DFT results

Q: What does DFT-r2SCAN give for a HfNF(100) slab (P2₁/c, no. 14)?
A: The ionization energy is 7.9 eV.

Task: estimate the DFT-r2SCAN result for RhOF (P2₁/c, no. 14).
Answer: net moment 0.0 μB/atom

Q: What does DFT-r2SCAN give for Mo2CuAl5H (Pmm2)?
A: The volume is 13 Å³/atom.

Task: estimate the DFT-PBEsol result for aluminum on the hydrogen-covered, 2-atomic-plane-thick GaP film on (110) silicon.
Answer: log10 of the density of mid-gap states 13.41 per eV and cm² and work of separation 0.291 J/m²

Q: What does DFT-r2SCAN give for LuZrPd₂ (Pmmn, no. 59)?
A: The density is 10.00 g/cm³, the energy above competing phases is 13 meV/atom, the cohesive energy is 5.36 eV/atom and the states at Fermi level is 0.56 per eV per atom.

Task: estimate the VASP (RPBE) result for Au/Cu/Pd(111) (ε = +1.5%).
Answer: d-band centre -3.73 eV, lowest exchange energy with the second layer 0.38 eV, overpotential of oxygen reduction 0.642 V and dissolution potential 1.66 V

Q: What does DFT-PBE give for Zr Σ7(21-30) with two Cu?
A: The boundary energy is -0.143 J/m², the segregation energy is -0.982 eV per solute, the segregation energy of the least bound solute is -1.14 eV and the boundary expansion is 0.636 Å.

Task: estimate the DFT code (PBE) result for the Au Σ5(310) GB with both Y and Zn.
Answer: work of separation 1.76 J/m², segregation energy -0.471 eV per solute and boundary expansion 1.68 Å

Task: estimate the VASP (PBE, half hole) result for the H₃C–Si–O–Si–F surface dimer under +2% strain.
Answer: Si 2p shift of the right atom 1.88 eV

Q: What does r2SCAN+D4 give for TaON (R-3m)?
A: The net moment is 0.0 μB/atom.

Q: What does VASP (PBEsol) give for 900 °C-grown Ge with 10^20.06/cm³ Ga doping (remark: in holes, at the solubility limit)?
A: The log10 of the doping limit per cm³ is 20.96.

Q: What does r2SCAN+rVV10 give for niobium oxytrifluoride (NbOF₃) (R32, no. 155)?
A: The energy of formation is -3.2 eV/atom.

Q: What does DFT-r2SCAN give for Rb₂Ba₂Te₃ (I2₁3, no. 199)?
A: The calculated band gap is 2.5 eV.

Q: What does DD-r2SCANH give for Li₂MgOF₂ (I4/mmm, no. 139)?
A: The excess of the least direct gap over the band gap by DD-r2SCANH is 0.00 eV.

Task: estimate the r2SCAN+rVV10 result for an AlB2-type zirconium diboride(11-20) slab.
Answer: surface energy 3.9 J/m2

Q: What does VASP (PBEsol with hybrid band edges) give for 650 °C-annealed MoTe₂ with a MoSe₂ content of 10% and niobium doping of 10^20.2 cm⁻³ (growth conditions: 675 °C, anion share 0.6, 10^−0.5 bar hydrogen)?
A: The log10 of the holes per cm³ is 19.64, the acceptor level is 0.114 eV, the log10 of the solubility per cm³ is 21.15 and the supersaturation is -0.280 eV.

Task: estimate the DFT-r2SCAN result for LiZnInO₃ (Imm2, no. 44).
Answer: volume 10 Å³/atom

Task: estimate the DFT code (PBEsol) result for HfO2: monoclinic HfO2 with 1 F, 3 O and 1 Si added, and 1 Hf removed, in charge state −1, structure 18b832.
Answer: energy from the start -2.59 eV

Q: What does DFT-PBE give for a CsLa₃SbTe(001) slab (Immm, no. 71)?
A: The surface energy is 0.1 J/m2.

Task: estimate the DFT-r2SCAN result for Cs3MgH5 (P4/mmm).
Answer: net moment 0.0 μB/atom

Q: What does the study of a defect (r2SCAN+rVV10, against HSE06's band edges) give for Cl_Se in ZnBeSe₂ (Pna2₁, no. 33)?
A: The defect's formation energy in mid-gap, under the growth that favours it is 1.32 eV.

Q: What does r2SCAN+rVV10 give for a Li₂PdBi(110) slab (F-43m, no. 216)?
A: The surface energy is 0.8 J/m2.

Q: What does r2SCAN+rVV10 give for Ti₃As₂S₆ (R-3m, no. 166)?
A: The density is 3.57 g/cm³, the energy above competing phases is 10 meV/atom, the cohesive energy is 4.81 eV/atom and the states at Fermi level is 0.12 per eV per atom.

Q: What does RPBE give for a HfNi₂Si₃(001) slab (I4/mmm, no. 139)?
A: The adsorption energy of C by RPBE is 1.96 eV and the adsorption energy of O by RPBE is -0.97 eV.

Task: estimate the RPBE against the same structure result for B20 PtGa (compare: structure).
Answer: energy in RPBE above the lower structure in its try's report 32 meV per atom

Q: What does r2SCAN+rVV10 give for La₄Sn (I4/m, no. 87)?
A: The calculated band gap is 0.0 eV.

Task: estimate the r2SCAN+rVV10 result for Yb₃Si₅ (P-62m, no. 189).
Answer: energy of formation -0.6 eV/atom
Measurements on it find a formation enthalpy of -330 kJ/mol, or -0.428 eV/atom (298 K, Knudsen effusion mass spectrometry and weight loss).

Task: estimate the DFT-r2SCAN result for LuBi2O4I (P4/mmm).
Answer: energy of formation -2.1 eV/atom

Task: estimate the r2SCAN+rVV10 result for TlBeAsS3 (Cmce).
Answer: volume 22 Å³/atom

Q: What does BEEF-vdW give for AuCu3-type MgPd₃?
A: The calculated band gap is 0.0 eV.

Task: estimate the DFT code (rVV10) result for Zn-MOF-74 with Mn substituted at 3 of the six metal sites and F on the linker rings.
Answer: binding of PH3 70.8 kJ/mol, binding of CO2 39.3 kJ/mol, largest sphere that fits 11.7 Å and largest sphere that passes 10 Å

Q: What does DD-r2SCANH give for LiSi5BO12 (C2221)?
A: The excess of the least direct gap over the band gap by DD-r2SCANH is 0.00 eV.